formula, space group, case, method, remark, result, measured
NbV7B8, "C2, No. 5", +3% isotropic strain within the (001) plane, DFT (r2SCAN), -, "density of states within about 0.4 eV of the Fermi level 0.370 states/eV per atom; energy relative to the unstrained cell 34.57 meV/atom; mean in-plane stress, positive in tension 18.46 GPa", -
Cu3Co4Ni5, Pmm2, at 10 GPa, AM05, -, density of states within about 0.4 eV of the Fermi level 1.322 states/eV per atom; spin polarisation near the Fermi level -61.09 %; largest spin moment on one atom 1.621 μB, -
Sr3Cr2N8, R-3m, on the lattice of Sr3Cr2O8, DFT (r2SCAN), -, density of states within about 0.4 eV of the Fermi level 0.203 states/eV per atom; spin polarisation near the Fermi level -87.32 %; largest spin moment on one atom 0.792 μB, -
TaWN2, "P-3m1, No. 164", -, DFT (PBEsol), -, density of states within about 0.4 eV of the Fermi level 0.352 states/eV per atom, -
CaMnRuGe2, I-4m2, spins parallel, WC, -, density of states within about 0.4 eV of the Fermi level 0.510 states/eV per atom; spin polarisation near the Fermi level -9.37 %; largest spin moment on one atom 2.628 μB, -
CaCoNiSi2, "I-4m2, No. 119", -, DFT (LDA), -, density of states within about 0.4 eV of the Fermi level 0.664 states/eV per atom, -
CoAg2Sb8, "P-1, No. 2", -, LDA (VWN), -, density of states within about 0.4 eV of the Fermi level 0.480 states/eV per atom, -
Ag8In3Au, "R3m, No. 160", -, hybrid DFT (HSE06), "doubtful: the k-mesh, or the interpolation on it, may be too coarse", density of states within about 0.4 eV of the Fermi level 0.319 states/eV per atom, -
Sc3As2Se, "P6_3/mmc, No. 194", +1.5% uniaxial strain parallel to [0001], DFT (r2SCAN), -, "density of states within about 0.4 eV of the Fermi level 0.325 states/eV per atom; energy relative to the unstrained cell 1.900 meV/atom; uniaxial stress, positive in tension 1.988 GPa", -
BaMn2Ge2, "I4/mmm, No. 139", "AFM, alternating (001) planes", vdW-DF2, -, density of states within about 0.4 eV of the Fermi level 0.777 states/eV per atom; largest spin moment on one atom 2.388 μB; energy relative to the ferromagnetic start -6.41 meV per Mn atom, "BaMn2Ge2 (I4/mmm): ordered moment 3.6 μB (for Mn, roughly, at 2 K, by neutron diffraction)"
ordered Mg0.5Hg0.5SnSe2, "P2/m, No. 10", -, DFT (r2SCAN), -, density of states within about 0.4 eV of the Fermi level 0.203 states/eV per atom, -
Ga6AlAsSb6, "R3m, No. 160", +1% isotropic strain within the (0001) plane, DFT (r2SCAN), -, "density of states within about 0.4 eV of the Fermi level 0.049 states/eV per atom; energy relative to the unstrained cell 2.048 meV/atom; mean in-plane stress, positive in tension 1.218 GPa", -
Fe2PdPtTe8, C2/m, -, PBEsol+SOC, -, "density of states within about 0.4 eV of the Fermi level 0.710 states/eV per atom; largest spin moment on one atom 0.830 μB; largest orbital moment on one atom, in size 0.082 μB", -
Ba3Cu6SiGe2, "C2/m, No. 12", "+2.25% equibiaxial strain in (001), other strain components zero", DFT (PBEsol), -, "density of states within about 0.4 eV of the Fermi level 0.424 states/eV per atom; mean in-plane stress, positive in tension 4.037 GPa", -
Nb3Mo13, "Amm2, No. 38", "-2.4% equibiaxial strain in (001), other strain components zero", DFT (r2SCAN), -, "density of states within about 0.4 eV of the Fermi level 0.508 states/eV per atom; energy relative to the unstrained cell 35.47 meV/atom; mean in-plane stress, positive in tension -15.71 GPa", -
ordered Ba1.5Sr1.25Ca0.25Mg, "C2/m, No. 12", +2% isotropic strain within the (010) plane, BEEF-vdW, -, density of states within about 0.4 eV of the Fermi level 1.330 states/eV per atom, -
WMoC, "Pca2_1, No. 29", -, vdW-DF2, -, density of states within about 0.4 eV of the Fermi level 0.546 states/eV per atom, -
ZrNb2MoS8, "Imm2, No. 44", -, rev-vdW-DF2, -, density of states within about 0.4 eV of the Fermi level 0.651 states/eV per atom, -
Ni2Si, Pnma, -, r2SCAN+rVV10, -, density of states within about 0.4 eV of the Fermi level 0.393 states/eV per atom, -
Fe6B3N2, "R-3m, No. 166", under 6 GPa pressure, DFT (PBEsol), -, density of states within about 0.4 eV of the Fermi level 0.849 states/eV per atom; spin polarisation near the Fermi level -20.35 %; largest spin moment on one atom 1.404 μB, -
TaNb10, "C2/m, No. 12", -, BEEF-vdW, -, density of states within about 0.4 eV of the Fermi level 1.436 states/eV per atom, -
NiCo2S4, Fd-3m, -, DFT (PBEsol), -, density of states within about 0.4 eV of the Fermi level 0.529 states/eV per atom, -
HfZr2CrC4, "P1, No. 1", "ordered, space group Cm", HSE03, -, density of states within about 0.4 eV of the Fermi level 0.213 states/eV per atom; spin polarisation near the Fermi level 52.37 %; largest spin moment on one atom 2.456 μB, -
WCu3Al2, P63/mmc, -, DFT (r2SCAN), -, density of states within about 0.4 eV of the Fermi level 0.403 states/eV per atom, -
4H(a)-TaSe2, -, "+4.5% equibiaxial strain in (0001), other strain components zero", rev-vdW-DF2, -, "density of states within about 0.4 eV of the Fermi level 0.730 states/eV per atom; energy relative to the unstrained cell 52.18 meV/atom; mean in-plane stress, positive in tension 7.857 GPa", -
N2Te3O, "Cc, No. 9", -, DFT (r2SCAN), -, density of states within about 0.4 eV of the Fermi level 0.201 states/eV per atom, -
PdGa5, "I4/mcm, No. 140", applied [110]–[001] shear of +2.25%, vdW-DF-cx, -, density of states within about 0.4 eV of the Fermi level 0.265 states/eV per atom, -
Sb3Ga3N5As, "P3m1, No. 156", "+1% equibiaxial strain in (0001), other strain components zero", N12, -, density of states within about 0.4 eV of the Fermi level 0.239 states/eV per atom, -
VCoGe, "P4/nmm, No. 129", -, TASK, -, density of states within about 0.4 eV of the Fermi level 0.447 states/eV per atom, -
Ag2SiTe3, "Cm, No. 8", applied [100]–[010] shear of +6.75%, DFT (LDA), -, density of states within about 0.4 eV of the Fermi level 0.391 states/eV per atom, -
Zr6CN5, "C2/m, No. 12", "+2% strain along [010], no Poisson relaxation", DFT (PBEsol), -, "density of states within about 0.4 eV of the Fermi level 0.291 states/eV per atom; energy relative to the unstrained cell 6.733 meV/atom; uniaxial stress, positive in tension 9.034 GPa", -
NbW2MoS8, Pmm2, +1.2% shear strain between [001] and [100], GFN1-xTB (tight binding), -, density of states within about 0.4 eV of the Fermi level 0.390 states/eV per atom; energy relative to the unstrained cell 0.487 meV/atom; shear stress 0.770 GPa, -